First-principles data

bare (-111) surface of monoclinic HfO2, S atom (bonded to 6 F) of intact adsorbed SF6, at a coverage of 0.76/nm²
functional: r2SCAN+rVV10
shortest bond length S-F: 1.56 Å
longest bond length S-F: 1.60 Å
height above the adsorbate-free surface's top heavy atom: 2.5 Å

Cl⁻ formation from gas-phase SnCl3(OAc)⁻ by neutral loss of SnCl2(OAc)
functional: ωB97M-V//ωB97X-D3(BJ)
remark: not checked against measurements
dissociation energy at 0 K: 2.19 eV

antimony adatom on ruthenium (0001)
functional: r2SCAN+rVV10
remark: this method missed its lab check on barriers
hopping diffusion barrier in the easiest direction: 0.177 eV

the aqueous equilibrium [SiF4(OH)]⁻ + HF ⇌ [SiF5(H2O)]⁻
functional: DLPNO-CCSD(T)/CBS//B3LYP-D4 plus ωB97M-V/SMD solvation with no outer waters
remark: not checked against measurements, and ωB97M-V/SMD's mean absolute error on binding constants is 8.1 log units
log10 of the equilibrium constant at 25 °C: 3.3

Ca-doped monoclinic HfO2 (P21/c) with Ca on 9.38% of cation sites and charge-compensating vacancies on 4.69% of O sites, no applied stress, one SQS realization with cell contents Hf29Ca3O61
functional: HSE06
mean static permittivity (at fixed strain): 16.4
lowest principal static permittivity (at fixed strain): 14.7
middle principal static permittivity (at fixed strain): 16.9
highest principal static permittivity (at fixed strain): 17.6

amorphous Si3N4 with areal densities of 4.3 × 10¹⁴ NH2/cm² and 4.3 × 10¹⁴ NH/cm², O atom (in C6O6W; bonded to C; 5.4 Å above the adsorbate-free surface's top heavy atom) of reacted W(CO)6 (inserted into a surface Si-N bond), at a coverage of 0.86/nm²
functional: r2SCAN ΔSCF on r2SCAN+rVV10 geometries
remark: its lab check passed, but had no case like this; one small patch, and a learned potential made the glass; the surface is metastable, as it has a lower form; other products may be lower
core-level O 1s binding energy (from the vacuum level of the adsorbate-free surface, calibrated to one measured line): 536.29 eV

a-SiO2, surface OH number density = 4.1 per nm², etch step (*O)3SiF + H2O(g) → (*O)2SiF(OH) + *OH (H2O breaking the Si-O back bond), 1.45 nm² cell, Si site starting with one 1.58 Å bond to F and 1.60, 1.61 and 1.64 Å bonds to O
functional: RPBE//r2SCAN+rVV10
remark: r2SCAN+rVV10 missed its lab check on barriers; a higher saddle may lie on the way; one patch of a glass that a learned potential made; one site of one small amorphous model; the reference surface relaxed to a lower form; the surface is metastable, as it has a lower form
activation barrier (from the adsorbed state): 1.15 eV
transition-state energy (relative to the separated reactants): 0.87 eV
reverse barrier: 2.16 eV

rutile TiO2 with 2 Sc for Ti and 1 O vacancy in 8 formula units, lowest arrangement found, (101) film clamped to the lattice of SnO2, space group P1, the ideal rutile cell's axes, single domain at 0 K and fixed strain
functional: r2SCAN+rVV10 with PBEsol's Born charges and ε∞
remark: this method missed its lab check; undoped rutile TiO2 comes out much too soft
permittivity between fields of ±1 MV/cm (normal to the film): 39.2
polarization induced by 1 MV/cm (normal to the film, in the stiffer sense): 3.38 μC/cm²
energy density stored at 1 MV/cm (normal to the film, in the stiffer sense): 1.68 J/cm³

AlHCl2 on Al/Ni-terminated NiAl(110)
functional: detailed balance with unit sticking on optB88-vdW//rev-vdW-DF2
remark: the same calculation in rev-vdW-DF2 missed its lab check on binding energies
log10 of the desorption rate constant in s⁻¹ (200 °C): -2.3
log10 of the desorption rate constant in s⁻¹ (300 °C): 1.0
log10 of the desorption rate constant in s⁻¹ (400 °C): 3.2

Si-N bond breaking in silicon nitride (modeled by the cluster SiF3-N(SiH3)2) by H2O with assistance from F⁻ in aqueous solution, associative pathway, 3 additional explicit waters, etchant concentration 1 mol/L
functional: ωB97M-V/C-PCM//B3LYP-D4
remark: this method missed its lab check; in ωB97M-V/SMD it lies below a neighboring minimum, so is no barrier from that side
Gibbs energy of the third transition state relative to the separated reactants (2 H transfers, 25 °C): 17.9 kJ/mol
Gibbs energy of the fifth transition state relative to the separated reactants (H transfer, 25 °C): 6.8 kJ/mol
Gibbs energy of the sixth transition state relative to the separated reactants (Si-N breaks, 25 °C): 5.1 kJ/mol

gaseous SiBr(CH3)3
functional: ωB97X-D3(BJ)
dipole moment: 2.55 D

C54 titanium disilicide in Fddd, orthorhombic, axes labelled so that c > b > a
functional: PBEsol
lattice constant a: 4.7604 Å
lattice constant b: 8.1788 Å
lattice constant c: 8.5009 Å
experiment: a = 4.8, b = 8.27, c = 8.55 Å (quoted from Rosenkranz and Frommeyer, on the paper's own axes)

(Ca, Hf)-codoped w-GaN with Ca on 8.33% and Hf on 8.33% of cation sites, zero stress, single Ga40Ca4Hf4N48 SQS, lowest-energy unconstrained switching path found, 48 f.u. reversed
functional: r2SCAN+rVV10
remark: not checked against measurements
switching barrier: 93.4 meV per formula unit

CaF2(111) slab, reaction Ca* + 2 F* + 2 Hhfac(g) → Ca vacancy + Ca(hfac)2(g) + 2 HF(g) at a top Ca atom (originally bonded to 7 F), A = 1.52 nm² per surface cell
functional: rev-vdW-DF2//r2SCAN+rVV10
remark: r2SCAN+rVV10 missed its lab check on which materials etch
overall reaction energy per atom removed: 4.43 eV

gaseous BCl2, name: boron dichloride
functional: ωB97M-V//ωB97X-D3(BJ)
adiabatic ionization energy: 7.20 eV

the gas-phase ion-pair formation e⁻ + MoMeF5 → MoF5⁻ + CH3⁺ + e⁻
functional: B2GP-PLYP-D3(BJ)//ωB97X-D3(BJ)
remark: not checked against measurements
thermochemical threshold energy at 0 K: 7.58 eV

atomic O adsorbed on Mo(110) precovered with 9.1 O per nm², 1.75 nm² cell
functional: rev-vdW-DF2
net Bader charge on the adsorbate: -1.04 e
work function change on adsorption: 0.12 eV
highest harmonic wavenumber of the adsorbate: 498 cm-1

non-crystalline Al2O3 carrying 7.2 OH per nm² of surface, C atom (bonded to 3 H and C; C-C 1.49 Å) of intact adsorbed acetone, at a coverage of 0.90/nm²
functional: r2SCAN ΔSCF on r2SCAN+rVV10 geometries
remark: not checked against measurements; one small patch, and a learned potential made the glass; the surface is metastable, as it has a lower form
core-level C 1s binding-energy shift (relative to C bonded to 3 H and C in gaseous acetone): 0.46 eV
initial-state part of the C 1s shift (relative to C bonded to 3 H and C in gaseous acetone): 1.23 eV
final-state (screening) part of the C 1s shift (relative to C bonded to 3 H and C in gaseous acetone): -0.77 eV

hydrogenated amorphous carbon (a-C:H, 36 at.% H, C96H54 cell), one He atom, most favorable site in one cell, center to nearest glass atom 2.65 Å before insertion, shortest contact after insertion 2.65 Å for He–H
functional: PBE0-D3(BJ) on r2SCAN+rVV10 geometries
remark: not checked against measurements; the glass is a bond-switching model
solution energy (from the free gas, negative if bound): -0.04 eV

Σ83 (119)/[1-10] symmetrical tilt grain boundary of face-centered cubic Cu
functional: r2SCAN
remark: not checked against measurements; the cut leaves faces that lie above the crystal's plain ones; may depend on the cell's size
work of separation: 3.16 J/m²

alpha-gallium nitride, copper-on-gallium substitution, charge state -1, 1 unpaired electron, free-carrier scattering neglected, defect concentration 1×10²⁰ cm⁻³, directionally averaged
functional: PBEsol (partly with r2SCAN force constants) + T-matrix and Boltzmann transport
remark: the same calculation in r2SCAN missed its lab check on dopants that give free carriers; the defect's scattering is probably a little low; leaves out scattering by the defect's spin or reorientation; sensitive to a small gap between the defect's levels
reduction of the lattice thermal conductivity at 300 K: 72 %
added thermal resistivity at 300 K: 12 m K/kW

clean (100)-oriented TiN surface, surface Ti atom (bonded to 5 N, and to Cl of the adsorbate; level with the adsorbate-free surface's top heavy atom; one of 5 alike) beside the adsorbed product of the step MoCl5 → MoCl4* + Cl*, at a coverage of 0.86/nm²
functional: r2SCAN on r2SCAN+rVV10 geometries
remark: the product may have lower forms
Bader charge of Ti (ground state): 1.86 e
Bader charge of Ti (with the core hole, counting its charge): 1.44 e
local spin moment of Ti (ground state): -0.04 μB
local spin moment of Ti (with the core hole): 1.94 μB
range of the initial-state Ti 2p3/2 shifts over the like atoms (highest less lowest): 0.34 eV

interstitial Cl in a non-crystalline In-Ga-Zn mixed oxide (In:Ga:Zn = 3:2:1 by moles of metal), site where it relaxes to chloride at q = -1, with a Cl–Ga bond of 2.33 Å and a Cl–In bond of 2.79 Å, Fermi level at the CBM, referenced to ½Cl2
functional: r2SCAN
remark: a learned potential made the glass; not checked against measurements; one site in one model
formation energy (charge -1): -1.13 eV

silicon (100) surface, 2×1 dimer reconstruction, with one hydrogen atom on each dimer atom, reaction Si-H* + RuCpEt(CO)2 → Si-Ru(C5H5)(CO)2* + C2H6 (RuCpEt(CO)2 = dicarbonyl(cyclopentadienyl)(ethyl)ruthenium), slab cell with a surface area of 1.18 nm²
functional: HSE06-D3(BJ)//r2SCAN+rVV10
remark: not checked against measurements
reaction energy (from the separated reactants to the adsorbed products): -2.31 eV
reaction energy (from the separated reactants to the separated products): -2.05 eV
desorption energy of the gaseous product: 0.26 eV

amorphous InZnO_x (In/Zn = 1/5), O atom (bonded to 4 Zn at 1.91 to 2.05 Å), quenched structure 2, no defects
functional: HSE06 on r2SCAN geometries
remark: such values missed their lab check; a learned potential made the glass; the sign means little, as η is near 1
quadrupole coupling C_Q of ¹⁷O: 2.04 MHz

hydroxylated hexagonal La2O3(0001), with 10.0 OH per nm², aniline adsorbed, 1.20 nm² cell
functional: transition-state theory on r2SCAN+rVV10
remark: not checked against measurements; includes a rearrangement of the surface; the slab has a lower form; the surface has many forms, and lower ones may exist
Arrhenius activation energy of molecular desorption (250 °C): 1.03 eV
log10 of the prefactor of molecular desorption in s⁻¹ (250 °C): 17.8
log10 of the rate constant of molecular desorption in s⁻¹ (150 °C): 5.6
log10 of the rate constant of molecular desorption in s⁻¹ (250 °C): 7.9
log10 of the rate constant of molecular desorption in s⁻¹ (350 °C): 9.5
log10 of the rate constant of molecular desorption in s⁻¹ (450 °C): 10.6

gaseous TaI, name: tantalum monoiodide
functional: r2SCAN-D4//ωB97X-D3(BJ)
remark: a ground state's spin is unsure
electronic energy of the triplet relative to the quintet: 0.12 eV

bare Al(111), F atom (in F5Mo; bonded to Mo, and to Al of the surface; one of 4 alike) of the adsorbed product of the step MoF6 → MoF5* + F*, coverage 0.91 per nm²
functional: r2SCAN ΔSCF on r2SCAN+rVV10 geometries
remark: its lab check passed, but had no case like this; the product may have lower forms
core-level F 1s binding energy (from the Fermi level, calibrated to one measured line): 685.38 eV

monoclinic IGZO (InGaZnO4) in P2/m, monoclinic, complex formed by an oxygen-site vacancy and a tin-on-gallium substitution, ordered cation arrangement, at the O site with 2 Ga and 2 Zn nearest neighbours, mean distance 1.99 Å, net magnetization 0 μB in charge state +3 and 1 μB in charge state +2, metastable structure in charge state +3
functional: HSE06
remark: one charge is never the lowest (negative U); the pair isn't bound at some charges; such barriers missed their lab check, and real ones can be far lower
Marcus capture barrier (electron capture at charge +3): 0.10 eV
classical capture barrier from the configuration-coordinate curves (hole capture at charge +2): 0.03 eV
Marcus capture barrier (hole capture at charge +2): 0.03 eV

a-InGaZnO (In:Ga:Zn = 10:1:1), O atom (bonded to 3 In; 3.30 Å from the defect) at an O vacancy holding two H (charge 0; as two H on metals; the missing O was bonded to 3 In and 1 Zn; nearest metals In at 2.1 Å, In at 2.2 Å, Zn at 2.3 Å, In at 3.1 Å and In at 3.2 Å)
functional: LAK on r2SCAN geometries
remark: such values missed their lab check; a learned potential made the glass
quadrupole coupling C_Q of ¹⁷O: -2.82 MHz

the reaction Ta(HN(CH3)2)(N(CH3)2)4N* → Ta(N(CH3)2)4N* + HN(CH3)2* on N-terminated ε-TaN(10-11)
functional: r2SCAN+rVV10//rev-vdW-DF2
remark: this method puts whole depositions too far uphill
reaction energy (each species adsorbed separately): -2.94 eV

SiHI2* → SiHI* + I* on Ni/Si-terminated NiSi(111)
functional: harmonic transition-state theory on optB88-vdW//rev-vdW-DF2
remark: the same calculation in rev-vdW-DF2 missed its lab check on barriers
log10 of the forward rate constant in s⁻¹ (200 °C): 11.8
log10 of the forward rate constant in s⁻¹ (300 °C): 12.0
log10 of the forward rate constant in s⁻¹ (400 °C): 12.1
log10 of the backward rate constant in s⁻¹ (300 °C, per site at unit coverages): 6.1